Experimentally, undoped CuWO4 (triclinic, wolframite-related, P-1) has a band gap of 2.3 eV (300 K, optical absorption).
Q: What does PBEsol give for a bismuth atom occupying a tungsten lattice site in triclinic copper tungstate (#2) (1/4 substitution) (remark: not the ground state; doubtful: the moment doesn't fit the electron count, so bands are partly filled on this k-mesh)?
A: The computed widest DOS gap near the Fermi level EF is 0.819 eV and the computed HOMO-LUMO gap is 0.000 eV.

Q: What does HSE06 give for an indium atom occupying a cadmium lattice site in Cd2Mg2CsAs3 (#47) (1/8 substitution)?
A: The computed widest DOS gap near the Fermi level EF is 0.782 eV and the computed HOMO-LUMO gap is 0.000 eV.

Q: What does LC-ωPBE give for Pd3K3Rb3SiC5 (#143) (dopants on mutually distant sites)?
A: The computed widest DOS gap near the Fermi level EF is 5.634 eV and the computed HOMO-LUMO gap is 5.634 eV.

Q: What does HSE06+D3(BJ) give for neutral interstitial hydrogen in AsOF (#4) (36-atom supercell) (remark: doubtful)?
A: The computed widest DOS gap near the Fermi level EF is 2.515 eV.

Q: What does HSE06 give for I substituting for S (next to 2 Pd and 1 S) in PtPdS4 (P21/c) (12.5% I)?
A: The computed widest DOS gap near the Fermi level EF is 0.549 eV and the computed HOMO-LUMO gap is 0.000 eV.

Task: estimate the PBEsol+U result for a neutral In-on-V antisite in InVO4 (Pnc2) (24-atom cell).
Answer: computed widest DOS gap near the Fermi level EF 2.220 eV and computed HOMO-LUMO gap 0.000 eV

Task: estimate the TASK result for a neutral Te interstitial in Mg4Zn4S5Te3 (P3m1) (64-atom cell).
Answer: computed widest DOS gap near the Fermi level EF 1.512 eV and computed HOMO-LUMO gap 1.512 eV

Task: estimate the r²SCANh result for Pt7MoN16 (#1) (near configuration).
Answer: computed widest DOS gap near the Fermi level EF 0.413 eV, computed HOMO-LUMO gap 0.413 eV, total spin magnetic moment of the cell 2 Bohr magnetons and maximum spin magnetic moment on a single atom 0.665 Bohr magnetons

Task: estimate the r²SCAN+D3(BJ)-ATM result for a silicon atom occupying an arsenic lattice site in SrAsH (#11) (1/16 substitution).
Answer: computed widest DOS gap near the Fermi level EF 0.224 eV and computed HOMO-LUMO gap 0.161 eV

Task: estimate the HSE06 result for a neutral sulfur vacancy (next to 1 Sr and 3 Y) in Y4CaSrS8 (#160) (28-atom supercell).
Answer: computed widest DOS gap near the Fermi level EF 2.316 eV and computed HOMO-LUMO gap 1.020 eV

Q: What does RS-DDH give for InSc6YN8 (#160)?
A: The computed widest DOS gap near the Fermi level EF is 0.980 eV and the computed HOMO-LUMO gap is 0.980 eV.

In experiments on undoped LaGaO3 (Pnma), the band gap is 4.4 eV.
Task: estimate the HSE06 result for Ta substituting for La in rhombohedral LaGaO3 (R-3c) (1 in 8).
Answer: computed widest DOS gap near the Fermi level EF 3.866 eV, computed HOMO-LUMO gap 1.144 eV, total spin magnetic moment of the cell 2 Bohr magnetons and maximum spin magnetic moment on a single atom 1.380 Bohr magnetons

Q: What does LDA give for a sodium atom occupying a barium lattice site (20-fold site) in orthorhombic barium orthosilicate (1/8 substitution)?
A: The computed widest DOS gap near the Fermi level EF is 4.347 eV and the computed HOMO-LUMO gap is 0.000 eV.

Task: estimate the r²SCAN+SOC result for MgCdZn2O4 (I-42m).
Answer: computed widest DOS gap near the Fermi level EF 1.324 eV and computed HOMO-LUMO gap 1.324 eV

Task: estimate the AM05 result for a neutral sulfur vacancy (site 3 of 5) in Pb7S5SeTe (#8) (42-atom supercell).
Answer: computed widest DOS gap near the Fermi level EF 0.449 eV and computed HOMO-LUMO gap 0.449 eV

Q: What does r²SCAN+rVV10 give for TiSiO4 (titanium orthosilicate) (#113)?
A: The computed widest DOS gap near the Fermi level EF is 2.021 eV and the computed HOMO-LUMO gap is 2.021 eV.